MACE-MPA-0 (machine-learned potential) gives Sc2InAlN4 (P2/m) (+2.25% uniaxial strain along [001]) a volume of 11.2 Å³ per atom.

PBE gives TaWSe8 (P422) a formation energy of -0.34 eV per atom.

r2SCAN predicts that TiNbCo6 (P4/mmm) (-1.5% biaxial strain in the (001) plane) has a lattice constant a of 3.521 Å, a lattice constant c of 7.238 Å, a density of 9.150 g/cm³, a mean distance to the nearest neighbour of 2.489 Å, a shortest distance from Nb to its first shell of neighbours of 2.489 Å and a longest distance from Nb to its first shell of neighbours of 2.543 Å.

revPBE+D3(BJ) predicts that InSb (Pmmn) has a density of states within about 0.2 eV of the Fermi level of 0.569 states/eV per atom and a mean Fermi velocity of 8.267 10⁵ m/s.

HSE06 predicts that W2MoSi6 (C222) has a computed band gap of 0.36 eV.

PBE gives MnCoB2 (P21/m) a magnetic moment of 0.46 μB per atom. Experiment gives Co0.5Mn0.5B (alloy, Pnma) a saturation moment per atom of 0.4245 μB (VSM).

CHGNet 0.3.0 (machine-learned potential) predicts that MgCu2-type ScAl2 has a shear modulus (Hill average) of 12.21 GPa, a Young's modulus (Hill average) of 34.65 GPa, an elastic constant C11 of 82.95 GPa, an elastic constant C12 of 64.94 GPa, an elastic constant C44 of 14.98 GPa and a Poisson's ratio (Hill average) of 0.419.

PBE+D3(BJ) gives Janus SnSSe a lattice constant a of 3.754 Å, a lattice constant c of 5.910 Å, a density of 5.290 g/cm³ and a mean distance to the nearest neighbour of 2.643 Å.

PBE gives CdHgZn2S4 (Cm) (at 1.5 GPa) a volume of 22.7 Å³ per atom.

PBE predicts that Zr2TaMoC4 (C2/m) (-1.5% biaxial strain in the (100) plane) has a density of states within about 0.2 eV of the Fermi level of 0.331 states/eV per atom, an energy relative to the unstrained cell of 9.424 meV/atom and a mean in-plane stress, positive in tension of -8.643 GPa.

LDA predicts that BaSrHf2O6 (Imm2) has a computed band gap of 3.80 eV.

PBE gives VO2 (Pmc2_1) (remark: not the ground state; doubtful: the cell's symmetry or starting geometry may have kept it from a lower structure) a density of states within about 0.4 eV of the Fermi level of 0.633 states/eV per atom and a largest spin moment on one atom of 0.883 μB.

LDA gives TaNb3Bi4 (C2) (remark: doubtful: it includes the strain energy of another functional's geometry) a formation energy of 0.27 eV per atom.

PBE predicts that MgZn2HgSe4 (Pmm2) (-1% biaxial strain in the (001) plane) has a longest distance from Mg to its first shell of neighbours of 2.583 Å and a strain normal to the (001) plane of 1.210 %.

PBEsol predicts that Ga2AsSb (P-4m2) (remark: doubtful: the k-mesh, or the interpolation on it, may be too coarse) has a density of states within about 0.2 eV of the Fermi level of 0.346 states/eV per atom.

MACE-MPA-0+D3(BJ) (machine-learned potential) predicts that Ga3Al3NP5 (Cm) (+2% uniaxial strain along [010]) has an energy relative to the unstrained cell of 2.501 meV/atom and a uniaxial stress, positive in tension of 2.140 GPa.